Computed values

PBEsol predicts that an orthorhombic GaAl2N3(010) slab [#44] (18.7 Å thin film) has a surface energy of 2.43 J/m2.
LDA gives sulvanite-type Cu3TaSe4 [#215] (remark: doubtful: it includes the strain energy of another functional's geometry) a formation energy of -0.42 eV/atom.
r2SCAN predicts that a trigonal Tl2As2TiS6(10-10) slab [#147] (17.2 Å thin film) has an ionization potential of 5.66 eV.
SevenNet-0+D3(BJ) (machine-learned potential) gives a 2D form of orthorhombic Al2PCl [#31] (number of layers: 2) a cleavage energy of 0.14 J/m2.
HSE06 gives trigonal Cd2HgSeTe2 [#156] a theoretical band gap of 0.45 eV.
PBEsol+U predicts that a tetragonal ordered Hf0.5Ti0.5O2(110) slab [#109] (9.4 Å thin film) has a theoretical smallest direct gap of 3.155 eV.
PBE gives a monoclinic CdZn2SSe2(010) slab [#8] (4.1 Å thin film) a theoretical band gap of 2.27 eV.
PBE+D3(BJ) gives a 2D form of trigonal CdSiS3 [#156] (layer number N = 1) a cleavage energy of 0.41 J/m2.
AM05 predicts that a B2 LuAu(110) slab [#221] (10.0 Å thin film) has a work function of 3.03 eV.
PBE predicts that In substituting for Ge in GeSn7 [P-43m] (1 in 4) (remark: doubtful) has a substitution energy of -0.13 eV.
WC predicts that a neutral vacancy on the Ga sublattice (next to 1 As and 3 Sb) in trigonal ordered GaAs0.5Sb0.5 [#156] (pure-element reservoirs, 36-atom supercell) (remark: doubtful: it includes the strain energy of another functional's geometry) has a formation energy of 1.85 eV.
When Te (P3121) is measured, the work function is 4.8 eV (photoelectric). r2SCAN gives a trigonal Te(0001) slab (10.0 Å thin film) a work function of 4.62 eV.
PBE+D3(BJ) gives a sheet of IrAsI [P3m1] (3 layers) (remark: doubtful) a height between the outermost atoms of 13.62 Å.
PBE predicts that a slab cut parallel to the (111) plane of Rh (~9 Å thick) has a lattice constant a of 2.708 Å, a mean distance to the nearest neighbour of 2.681 Å and a height between the outermost atoms of 6.540 Å.
As measured, InGaO3 (β-Ga2O3 type, C2/m) has a band gap of 3.3 eV (approximate). HSEsol predicts that rhombohedral InGaO3 [#161] has a theoretical band gap of 3.29 eV.
As measured, bulk Mo0.5Ru0.5 (alloy) has a band gap of 0 eV (a metal, no gap). r2SCAN+SOC gives a hexagonal MoRu(11-20) slab [#187] (5.5 Å thin film) a theoretical band gap of 0.00 eV.
In the lab, Li2GeO3 (Cmc21) shows a volume of 10.66 Å³/atom (diffraction). PBEsol predicts that Li2GeO3 [Cmc21] has a volume of 10.6 Å³/atom.
PBE0@PBE predicts that a rhombohedral NaYS2(11-20) slab [#166] (6.0 Å thin film) has an electron affinity of 1.95 eV.
LDA gives a monoclinic Cu2GeS3(010) slab (16.7 Å thin film) (remark: doubtful: it includes the strain energy of another functional's geometry) a surface energy of 0.64 J/m2.
PBE+D3(BJ) gives a 2D form of rhombohedral MoSeTe [#160] (layer number N = 1) (remark: doubtful) an ionization potential of 5.46 eV.
RPBE predicts that a tetragonal ordered Sn0.5Si0.5O2(100) slab [#113] (6.8 Å thin film) has an electron affinity of 5.50 eV.
PBEsol predicts that an orthorhombic Ti2CoAuGe2(100) slab [#31] (7.6 Å thin film) has a work function of 4.60 eV.
PBE predicts that S at the N position in sinoite (Si2N2O) (1 in every 12 substituted) (remark: doubtful) has a substitution energy of 4.84 eV.
PBE predicts that an orthorhombic WSiGe(010) slab [#65] (8.0 Å thin film) has a theoretical band gap of 0.00 eV.